DFT results

Experimentally, unstrained MgTe (F-43m) has a band gap of 3.6 eV. HSE06@PBE gives MgTe (F-43m) (-0.5% biaxial strain in the (110) plane) a calculated band gap Eg of 3.2 eV.
r2SCAN+rVV10 gives Sn4Hg2S3Te3 (Pm, #6) (under 4 GPa pressure) a me* of 0.17 m_0.
PBEsol gives TiAg6Al6 (Immm) (on the lattice of TiCu6Al6) a N(E) within ~0.4 eV of EF of 0.349 states/eV per atom.
Experimentally, ZrSiO4 (I41/amd) has a volume of 10.97 Å³/atom (diffraction). PBEsol predicts that ZrSiO4 (R-3m, #166) has an atomic volume of 9 A^3/atom.
r²SCAN predicts that TiCrPd4 (C2/m, #12) (remark: not the ground state; doubtful) has a K0 of 167 GPa.
PBEsol gives Rh4Co4Hg4Al3Ga (P-43m, #215) a spin polarization near the Fermi level of -17.83 % and a maximum atom-resolved spin moment of 0.236 Bohr magnetons.
vdW-DF-C09 predicts that Ta2PdS6 (C2/m, #12) (+2% (100) biaxial strain) has a N(E) within ~0.2 eV of EF of 0.109 states/eV per atom.
r²SCAN predicts that VNbTiRu3 (P4mm, #99) has a N(E) within ~0.2 eV of EF of 0.829 states/eV per atom.
rev-vdW-DF2 gives TaNb3S8 (Imm2, #44) (under 3 GPa pressure) an atomic volume of 18 A^3/atom.
r²SCAN predicts that FePd8 (I4/mmm) (on the lattice of FeAu8) has a N(E) within ~0.2 eV of EF of 0.907 states/eV per atom, a spin polarization near the Fermi level of -54.42 % and a maximum atom-resolved spin moment of 3.579 Bohr magnetons.
HSE06+D3(BJ) predicts that Y2SSe2 (R3m, #160) has an atomic volume of 26 A^3/atom.
PBEsol predicts that Fe6PtPd (Fm-3m, #225) (+1.5% [001] uniaxial strain, lateral dimensions fixed) has a mean distance to the closest neighbouring atom of 2.595 Å, a smallest first-neighbour distance of palladium of 2.595 Å and a maximum first-shell Pd–neighbour separation r_max of 2.615 Å.
mBEEF gives YSc2InN (P4/mmm, #123) a N(E) within ~0.2 eV of EF of 0.485 states/eV per atom.
optPBE-vdW gives In5GaN5As (Cm) (+1% biaxial strain in the (001) plane) a N(E) within ~0.4 eV of EF of 0.070 states/eV per atom.
PBEsol gives Sc3InGa2Al4Sb10 (C2, #5) a me* of 0.31 m_0.
PBEsol gives Y3PdNiCuSi3 (P-6, #174) an atomic volume of 17 A^3/atom.
SOGGA11 gives Cd4HfSiO8 (P2/m) a me* of 0.26 m_0.
rigid-ion Morse (force field) predicts that GeSiO4 (P-421m, #113) (-0.8% (001) biaxial strain) has an atomic volume of 9 A^3/atom.
LDA gives ZrTiMoO6 (Cm, #8) (in the HfZrMoO6 lattice) a calculated band gap Eg of 0.0 eV.
mBEEF gives Ir2PtPd (P4/mmm, #123) a N(E) within ~0.2 eV of EF of 1.085 states/eV per atom and a Fermi-surface average of vF of 4.173 10⁵ m/s.
HSE06 predicts that Gd2C (R-3m, #166) has an atomic volume of 24 A^3/atom.
LDA gives SrPdF5 (Immm) (on the lattice of CaPdF5) a N(E) within ~0.2 eV of EF of 0.113 states/eV per atom.
N12-SX gives Cs3Ag2I (P4/mmm, #123) (uniaxial [100] strain of +3%) a calculated band gap Eg of 0.4 eV.
r²SCAN gives Mn2Cu3 (I4/mmm) (on the lattice of Mn2Au3) a N(E) within ~0.2 eV of EF of 0.461 states/eV per atom, a spin polarization near the Fermi level of -27.08 % and a maximum atom-resolved spin moment of 4.220 Bohr magnetons.
r²SCAN gives CoAuCu3In (P3m1) an atomic volume of 14 A^3/atom.
r²SCAN predicts that Mn5CoNi (R3m, #160) (+2% biaxial strain in (0001), no Poisson relaxation) has a N(E) within ~0.2 eV of EF of 1.409 states/eV per atom, an elastic strain energy of 17.66 meV atom⁻¹ and an average in-plane normal stress (+ tensile, − compressive) of 12.85 GPa.
PET-OMat-S (machine-learned potential) predicts that Ta2W3Ni (C2) (at 8 GPa) has an atomic volume of 16 A^3/atom.
r²SCAN gives KCuS (Cmcm) an atomic volume of 21 A^3/atom.
HSE06 gives Ca8Co (Fm-3m, #225) (uniaxial [110] strain of -0.75%) (remark: doubtful) a N(E) within ~0.2 eV of EF of 0.585 states/eV per atom.
PBEsol+DMFT predicts that RhCo3Ag3Cu (P-4m2, #115) has a maximum dynamically screened moment of a d shell in the paramagnetic state of 1.699 Bohr magnetons and a maximum short-time (τ = 0) d-shell moment of 1.891 Bohr magnetons.
HSE06 predicts that CdO (Fm-3m) (+2% biaxial strain in the (110) plane) has an elastic strain energy of 6.987 meV atom⁻¹ and an average in-plane normal stress (+ tensile, − compressive) of 4.256 GPa.
PET-MAD-S 1.6 (machine-learned potential) predicts that Sn (Cmcm) (-1.5% biaxial strain in the (001) plane) has an elastic strain energy of 4.042 meV atom⁻¹ and an average in-plane normal stress (+ tensile, − compressive) of -1.101 GPa.